Computed values

PBE+D3(BJ) run on AlB5N3Sb3 [C2] finished: volume = 18.3 Å³/atom
PBE run on Mn2FeNi [P4/mmm] finished: volume = 11.8 Å³/atom
SevenNet-0 (machine-learned potential) run on Ir2PtNiSi4 [Pm], biaxially strained by +1.2% in the (100) plane finished: volume = 14.2 Å³/atom
PBE run on Ta [Fm-3m] finished: volume = 18.8 Å³/atom [observed: Ta (P-421m): volume = 18.44 Å³/atom (295 K, diffraction)]
SevenNet-l3i5+D3(BJ) (machine-learned potential) run on BC8 C, biaxially strained by +1.2% in the (110) plane finished: volume = 5.6 Å³/atom [observed: unstrained C (Fd-3m): volume = 5.67 Å³/atom (283 K, diffraction)]
LDA run on SnC7 [P-43m] finished: volume = 7.8 Å³/atom
EAM (force field) run on Fe2CoPd2Ni [Amm2] finished: volume = 12.7 Å³/atom
PET-OMat-S (machine-learned potential) run on antifluorite Na2S [Fm-3m], +1.6% biaxial strain in the (001) plane finished: volume = 24.1 Å³/atom [observed: unstrained Na2S (Fm-3m): volume = 23.39 Å³/atom (diffraction)]
GFN1-xTB (tight binding) run on Ti2CN [Pmmn], +0.8% uniaxial strain along [010] finished: volume = 9.6 Å³/atom
PBEsol run on TaRuIrCo [Pmmm] finished: volume = 13.6 Å³/atom
PBEsol run on Sc2Zr2Al3 [P6/mmm] finished: volume = 19.5 Å³/atom
SevenNet-l3i5 (machine-learned potential) run on BaAg2ZrTe4 [Cmm2] finished: volume = 35.9 Å³/atom
PET-OMat-S (machine-learned potential) run on TiVSi4 [F222], biaxially strained by -1.2% in the (100) plane finished: volume = 13.2 Å³/atom
PET-MAD-S 1.6 (machine-learned potential) run on HfZrTiN3 [Imm2] finished: volume = 11.2 Å³/atom
r2SCAN+D4 run on In2PAs [I-42d], +1% uniaxial strain along [001] finished: volume = 26.9 Å³/atom
BLYP run on LaRu2P2 [I4/mmm] finished: volume = 19.1 Å³/atom